| Formula | Space group | measured | Theory | K0 [GPa] |
|---|---|---|---|---|
| rutile chromium(IV) oxide | - | bulk modulus = 235 GPa (powder, high-pressure X-ray diffraction) | DFT-r2SCAN | 255 |
| Na3Cd4VS8 | P-4 | - | r²SCAN+rVV10 | 34 |
| Fe4Mn3Pd | P4mm | - | DFT-r2SCAN | 116 |
| LiFe21O32 | C2 | - | r²SCAN+U | 171 |
| CoZn | C222_1 | - | DFT-r2SCAN | 146 |
| divanadium pentoxide (V2O5) | C2/c | V2O5 (Pmmn): bulk modulus = 50 GPa | r²SCAN+rVV10 | 34 |
| SrFeN | Cmcm | - | DFT-r2SCAN | 57 |
| Cr2O6Os | P4_2/mnm | - | r²SCAN+U | 237 |